DFT results

Crystal; Space group; Case; Method; Result; measured
L12 Al3Sc; Pm-3m; -; r2SCAN, at 300 K with vibrations; volume 17.3 Å³ per atom; -
rock-salt CeN; -; -; B3LYP; calculated band gap 0.66 eV; band gap = 0 eV (a metal, no gap)
UAs2; P4/nmm; -; optB86b-vdW; volume 20.8 Å³ per atom; volume = 21.15 Å³/atom (diffraction)
orthorhombic PbSrO3; -; on the r2SCAN structure; DD-RSH-CAM with spin-orbit coupling; calculated least direct gap 1.77 eV; band gap = 1.76 eV (optical)
Zn3In2S6; P3m1; -; DFT-PBEsol; "lattice constant a 3.848 Å; lattice constant c 18.100 Å"; a = 3.87, c = 18.9 Å (X-ray diffraction)
MoBr3; Pmmn; -; rVV10; "lattice constant a 6.137 Å; lattice constant b 11.397 Å; lattice constant c 6.585 Å"; a = 6.06, b = 11.423, c = 6.595 Å (diffraction, on the paper's own axes)
CsSCN; Pnma; -; revPBE+D3; bulk modulus 10 GPa; bulk modulus = 13.2 GPa (adiabatic)
monoclinic KClO3; -; -; r2SCAN0; "lattice constant a 4.617 Å; lattice constant b 5.562 Å; lattice constant c 6.892 Å; cell angle β 107.89 degrees"; a = 4.657, b = 5.591, c = 7.099 Å (single crystal, single-crystal X-ray diffraction, on the paper's own axes)
MnAl2O4 spinel; Fd-3m; -; optB86b-vdW; bulk modulus 188 GPa; bulk modulus = 200 GPa (single crystal, Brillouin scattering)
Mn5Si3O12; Ia-3d; -; PBEsol, at 300 K with vibrations, on the crystal relaxed again in that; volume 10.4 Å³ per atom; volume = 10.40 Å³/atom (diffraction)
NiSO4·H2O; C2/c; -; PBEsol, Reuss's bound at 300 K, on the crystal relaxed again in that; bulk modulus 61 GPa; bulk modulus = 60 GPa (monoclinic kieserite type (alpha), high-pressure crystallography)
ZrLa2S5; Pnma; -; r2SCAN+rVV10; energy of formation -2.33 eV per atom; -